DFT results

CH<sub>2</sub>N<sub>4</sub> [P1], pressurized to 2 GPa
functional: HISS
calculated smallest valence-to-conduction band gap at the same k-point: 7.234 eV

Ag<sub>6</sub>SrF<sub>8</sub> [R-3]
functional: HSE06 hybrid DFT
calculated smallest valence-to-conduction band gap at the same k-point: 2.546 eV

AlBP2 [Pmn21], +0.75% uniaxial strain along [100]
functional: HSE06 hybrid DFT
calculated smallest valence-to-conduction band gap at the same k-point: 1.393 eV

Lu<sub>2</sub>CaO<sub>4</sub> [Cmcm]
functional: HSE06 hybrid DFT
calculated smallest valence-to-conduction band gap at the same k-point: 4.965 eV

Cs4BaSr3Bi4 [I-42m], +1.6% biaxial strain in the (001) plane, other dimensions held
functional: TASK
calculated smallest valence-to-conduction band gap at the same k-point: 2.522 eV

CdZnBa<sub>4</sub>As<sub>4</sub> [Cm]
functional: vdW-DF2
remark: doubtful: the gap is so narrow that the bands may be crossed or inverted
calculated smallest valence-to-conduction band gap at the same k-point: 0.110 eV

AgCuAl₂Te₄ [I-4, #82], (100) in-plane biaxial strain of +3%
functional: evGW0@r2SCAN
calculated smallest valence-to-conduction band gap at the same k-point: 1.867 eV

TiY<sub>2</sub>CaO<sub>6</sub> [R3]
functional: HSE06 hybrid DFT
calculated smallest valence-to-conduction band gap at the same k-point: 5.363 eV

zinc metastannate [R32]
functional: HSE06 hybrid DFT
calculated smallest valence-to-conduction band gap at the same k-point: 3.090 eV
experimental value: ZnSnO3 (R-3): band gap 3.7 eV (powder, optical absorption)

SrLi<sub>2</sub>O<sub>2</sub> [P-3m1]
functional: HSE06 hybrid DFT
calculated smallest valence-to-conduction band gap at the same k-point: 6.050 eV

MgAl2Se4 [P-42m]
functional: revPBE0
calculated smallest valence-to-conduction band gap at the same k-point: 3.968 eV

Li2PbGeS4 [I-42m], +1.2% uniaxial strain along [001]
functional: r2SCAN meta-GGA
calculated smallest valence-to-conduction band gap at the same k-point: 2.670 eV

NbHf<sub>2</sub>YO<sub>8</sub> [I-4], using the ScHf<sub>2</sub>NbO<sub>8</sub> cell parameters
functional: MVS
calculated smallest valence-to-conduction band gap at the same k-point: 4.230 eV

Zn<sub>3</sub>MgO<sub>4</sub> [R3m]
functional: PBEsol+U
calculated smallest valence-to-conduction band gap at the same k-point: 1.835 eV
experimental value: Zn3MgO4 (alloy, P63mc): band gap 3.83 eV (film, optical absorption)

Al<sub>2</sub>BPAs<sub>2</sub> [P3m1], pressurized to 12 GPa
functional: r2SCAN meta-GGA
calculated smallest valence-to-conduction band gap at the same k-point: 0.910 eV

Zn<sub>3</sub>Cd<sub>2</sub>S<sub>4</sub>Se [I-4m2], using the Mg<sub>2</sub>Zn<sub>3</sub>S<sub>4</sub>Se cell parameters
functional: DFT (PBEsol)
calculated smallest valence-to-conduction band gap at the same k-point: 1.323 eV

Cs2KRbAu4Se4 [Imm2], -1% uniaxial strain along [100]
functional: HISS
calculated smallest valence-to-conduction band gap at the same k-point: 3.158 eV

ZnMg<sub>3</sub>S<sub>3</sub>Te [R3m], using the Cd<sub>3</sub>ZnS<sub>3</sub>Te cell parameters
functional: HSE06 hybrid DFT
calculated smallest valence-to-conduction band gap at the same k-point: 2.660 eV

Al<sub>3</sub>In<sub>2</sub>PAs<sub>4</sub> [I-4m2], pressurized to 4 GPa
functional: HSE06 hybrid DFT
calculated smallest valence-to-conduction band gap at the same k-point: 1.934 eV

SnGe<sub>3</sub>Si<sub>6</sub> [Imm2]
functional: DFT-LDA
remark: doubtful: the gap is so narrow that the bands may be crossed or inverted
calculated smallest valence-to-conduction band gap at the same k-point: 0.071 eV

ZnMg<sub>3</sub>Si<sub>2</sub>O<sub>8</sub> [Cm], under uniaxial strain of +2% in the [001] direction
functional: RS-DDH
calculated smallest valence-to-conduction band gap at the same k-point: 6.900 eV

KNbO3 [Amm2], +2.4% biaxial strain in the (001) plane
functional: HSE06 hybrid DFT
calculated smallest valence-to-conduction band gap at the same k-point: 4.263 eV

CsLaS2 [R-3m]
functional: r2SCAN meta-GGA
calculated smallest valence-to-conduction band gap at the same k-point: 3.017 eV

ZrCa<sub>6</sub>O<sub>8</sub> [Fm-3m]
functional: DFT (PBEsol)
calculated smallest valence-to-conduction band gap at the same k-point: 3.998 eV

TiSi<sub>3</sub>C<sub>4</sub> [Amm2]
functional: HSE06 hybrid DFT
calculated smallest valence-to-conduction band gap at the same k-point: 2.576 eV

Al<sub>2</sub>GaAs<sub>3</sub> [Cmc2<sub>1</sub>]
functional: r2SCAN+D3(BJ)-ATM
calculated smallest valence-to-conduction band gap at the same k-point: 1.737 eV

MgCa<sub>2</sub>AsSb [Cmc2<sub>1</sub>]
functional: HSE06 hybrid DFT
calculated smallest valence-to-conduction band gap at the same k-point: 1.800 eV

CdZnSr<sub>2</sub>O<sub>2</sub>Se<sub>2</sub> [Cm]
functional: r2SCAN meta-GGA
calculated smallest valence-to-conduction band gap at the same k-point: 2.196 eV

ZrBaAs<sub>2</sub>O<sub>8</sub> [C2/m], using the BaTiAs<sub>2</sub>O<sub>8</sub> cell parameters
functional: TASK
calculated smallest valence-to-conduction band gap at the same k-point: 5.448 eV

Li<sub>2</sub>KF<sub>3</sub> [Immm], biaxially strained by +1.6% in the (010) plane
functional: evGW0@PBEsol
calculated smallest valence-to-conduction band gap at the same k-point: 11.61 eV

Ge<sub>2</sub>Sn<sub>3</sub>S<sub>4</sub>Se<sub>6</sub> [P3m1]
functional: GW (G0W0 from r2SCAN)
calculated smallest valence-to-conduction band gap at the same k-point: 1.179 eV

Cu<sub>3</sub>TlO<sub>2</sub> [P2], pressurized to 5 GPa
functional: HSE06 hybrid DFT
calculated smallest valence-to-conduction band gap at the same k-point: 0.399 eV